Formula; Symmetry; Case; lab value; Functional; Remark; Result
Sc₈SnSb₅ (scandium tin antimonide); #82; neutral argon interstitial (Arᵢ), 28-atom supercell, referenced to the pure elements; -; r²SCAN; -; formation energy 5.79 eV
Au₆In₂BiSb₃ (gold indium bismuth antimonide); #6; -; -; PBEsol; -; calculated band gap 0.00 eV
intermetallic BaPdZn₂; #160; -; -; MACE-MPA-0 (machine-learned potential); -; formation energy -0.44 eV/atom
intermetallic Ir₆CoGa₅; #71; (001)-oriented surface, thickness t = 12.7 Å; -; LDA; doubtful: it includes the strain energy of another functional's geometry; surface energy 1.76 J/m2
Nb3WV2C6; Pm; Zr substituting for Nb (site 3 of 3), 1 in 6; -; HSE06; -; density of states within about 0.4 eV of the Fermi level 0.290 states/eV per atom
Ti₂SiF₂; #164; -; -; r²SCAN+D3(BJ); -; volume 12.5 Å³/atom
RuAl2; Fddd; Hf substituting for Al, 1 in 16; undoped RuAl2 (Fddd): band gap 0.3 eV (polycrystal, 95% dense, Arrhenius fit of resistivity above 500 K); r²SCAN; -; "calculated widest gap near the Fermi level 0.303 eV; calculated gap between filled and empty levels 0.000 eV"
MgZr₃N (magnesium zirconium nitride); #63; tantalum-on-zirconium substitution (TaZr) (15-fold site), 1 out of 18; -; r²SCAN; -; substitution energy 0.89 eV